Within DFT (r2SCAN), sodium indium telluride (NaInTe$_2$) in C2 is found to have an avg. NN distance at the Te site (2 neighbors) of 2.822 angstrom.
Within N12, strontium iron oxide (Sr$_3$FeO) in Pm$\bar{3}$m is found to have a magnetization M of 0.39 Bohr magnetons per atom.
Within PBEsol+D3, delafossite silver aluminum oxide in R$\bar{3}$m is found to have a volume per atom of 10.9 Å³ per atom. As measured, AgAlO2 (P63/mmc) has a volume of 11.09 Å³/atom (diffraction).
SrMgS$_2$O$_8$ in R$\bar{3}$ was studied in DFT (LDA) (remark: doubtful: it includes the strain energy of another functional's geometry), where its ΔH$_f$ equals -2.48 eV/atom.
Within DFT (r2SCAN), cadmium gallate in P$\bar{4}$2m (+2.4% biaxial strain in the (001) plane, other dimensions held) is found to have an average distance from each atom to its closest neighbor of 1.921 angstrom, a shortest O nearest-neighbour distance of 1.871 angstrom and a d$_{max}$ from O to its first coordination shell of 1.871 angstrom.
PbMoF6 in R-3 was studied in PET-OMat-S (machine-learned potential), where its volume per atom equals 20.5 Å³ per atom.
Within DFT-PBEsol, V2GeSi3 in Amm2 (on the lattice of W2GeSi3) is found to have a resistivity ρ at 300 K of 13.9 μΩ-cm.
layered LiRhO$_2$ was studied in LAK, where its volume per atom equals 9.8 Å³ per atom.